{"compound": "In₄Sn₄Bi₃Sb", "space_group": "P4̄3m", "system": "pressurized to 2 GPa", "method": "r2SCAN", "atomic volume [Å^3/atom]": 31.8}
{"compound": "Co₇Ag", "space_group": "Fm3̄m", "method": "r2SCAN", "atomic volume [Å^3/atom]": 11.7}
{"compound": "YCuP₂Te₆", "space_group": "P3̄1c", "method": "rev-vdW-DF2", "atomic volume [Å^3/atom]": 30.0}
{"compound": "C₂N₂Te₃", "space_group": "Pnma", "system": "+1.2% biaxial strain parallel to (100)", "method": "rVV10", "atomic volume [Å^3/atom]": 25.9}
{"compound": "SrPtGa₂Ge", "space_group": "I4mm", "system": "pressurized to 10 GPa", "method": "r2SCAN", "atomic volume [Å^3/atom]": 18.5}
{"compound": "MnFeGe", "space_group": "P63/mmc", "system": "at 6 GPa", "method": "PBEsol", "atomic volume [Å^3/atom]": 11.4}
{"compound": "carbon dioxide", "space_group": "P4₂/mnm", "system": "pressurized to 1 GPa", "method": "LDA", "atomic volume [Å^3/atom]": 11.7, "experiment": "CO2 (Pa-3) at ambient pressure: volume = 14.82 Å³/atom (150 K, diffraction)"}
{"compound": "MnFe₆Ge₆", "space_group": "P6/mmm", "system": "under uniaxial strain of -2% in the [112̄0] direction", "method": "SevenNet-l3i5 (machine-learned potential)", "atomic volume [Å^3/atom]": 13.4}